First-principles data

DFT (PBEsol) gives Sr2K2NiO2S2 in I4/mmm a volume of 19 Å³/atom.
Measurements on BaPbO3 (Imma) find a volume of 15.44 Å³/atom (diffraction). DFT-LDA gives BaPbO3 in Imma a volume of 16 Å³/atom.